| crystal | space group | case | functional | remark | result | experiment |
|---|---|---|---|---|---|---|
| MnZn2Bi2O8 | P21/c | - | PBE+U | - | lattice constant a 6.160 Å; lattice constant b 8.150 Å; lattice constant c 8.448 Å; β of the conventional cell 118.0 ° | - |
| Al3 Nb3 Ru2 | Pmm2, no. 25 | - | PET-OMat-S (machine-learned potential) | without LO-TO splitting | top optical phonon 336 cm-1 | - |
| Ba2 O6 Sn1 Ti1 | P4/mmm, no. 123 | +0.5% biaxial strain in the (001) plane | CHGNet 0.3.0+D3(BJ) (machine-learned potential) | - | volume 13.8 Å³/atom | - |
| Al1 C2 Ti3 | P6_3/mmc, no. 194 | - | DFT-PBE | - | density of states within about 0.4 eV of the Fermi level 0.315 states/eV per atom | - |
| MgCdS2 | P3m1 | -3% uniaxial strain along [11-20], other dimensions held | DFT-PBEsol | - | static permittivity 7.7 | - |
| wurtzite CdO | - | +2% biaxial strain in the (11-20) plane | PET-OMat-S (machine-learned potential) | - | energy relative to the unstrained cell 4.254 meV/atom; mean in-plane stress, positive in tension 1.974 GPa | - |
| Mn1 P1 S3 | - | free-standing 2D crystal, on the lattice of MnPSe3 | optB86b-vdW | - | largest spin moment on one atom 4.296 μB | - |
| beta-Si3N4 | - | at 1.5 GPa | DFT-PBE | - | calculated smallest direct gap 4.471 eV | Si3N4 (cubic spinel, Fd-3m) at ambient pressure: band gap 4.8 eV (powder, soft X-ray absorption and emission spectroscopy) |
| Al1 As4 Ga6 P3 | R3m, no. 160 | +1% biaxial strain in the (0001) plane | GFN1-xTB (tight binding) | - | energy relative to the unstrained cell 1.889 meV/atom; mean in-plane stress, positive in tension 1.294 GPa | - |
| Cs2CdPbH6 | Fm-3m | - | PBEsol+D3 | - | density of states within about 0.2 eV of the Fermi level 0.110 states/eV per atom | - |
| CuN2 | Cmcm | at 20 GPa | rev-vdW-DF2 | - | density of states within about 0.2 eV of the Fermi level 0.442 states/eV per atom | - |
| Ca1 O3 Ru1 | I4/mcm, no. 140 | - | DFT-PBEsol | doubtful | energy of formation -1.89 eV/atom | - |